Simulation summary

Formula & Symmetry & Case & experiment & Method & Result \\
\hline
indium telluride InTe & C2/m & at 1.5 GPa & - & PBE+D3(BJ) & density of states within about 0.2 eV of the Fermi energy 0.304 states/eV per atom; average electron speed at the Fermi level 6.112 10⁵ m/s; H − H(R3m) -48.09 meV/atom \\
NbTaLiCsO₆ & R3m & - & - & PBEsol & D_calc 6.349 g/cc; average nearest-neighbour interatomic distance 2.010 angstrom; cell parameter a 5.690 angstrom; c 14.26 angstrom; avg. NN distance at the Cs site (12 neighbors) 2.871 angstrom \\
ordered Ga₂Se₀.₅Te₂.₅ & Cm & at 4 GPa & - & r²SCAN+D3(BJ) & density of states within about 0.2 eV of the Fermi energy 0.222 states/eV per atom \\
FePtPdNi intermetallic & P2/m & +3% uniaxial strain along [100] & - & r²SCAN+rVV10 & density of states within about 0.2 eV of the Fermi energy 0.793 states/eV per atom; average electron speed at the Fermi level 3.670 10⁵ m/s; spin polarization around the Fermi energy -59.05 %; largest local spin magnetic moment μ_spin 3.296 μ_B \\
LiMn2InTe4 & I-42m & - & - & MACE-MPA-0 (machine-learned potential) & heat of formation -0.4 eV/atom \\
SiO₂ & C2/c & -1.6% biaxial strain in the (010) plane & unstrained SiO2 (C2/c): volume 17.22 Å³/atom (diffraction) & MACE-MPA-0 (machine-learned potential) & V/N 15 A^3/atom \\
ordered Zr₀.₂Ti₀.₈N & R3̄m & +1.6% biaxial strain in the (10-10) plane & - & PBE & strain along the (101̄0) plane normal -1.022 % \\
SiMo & Pm3̄m & - & - & PBE & V/N 14 A^3/atom \\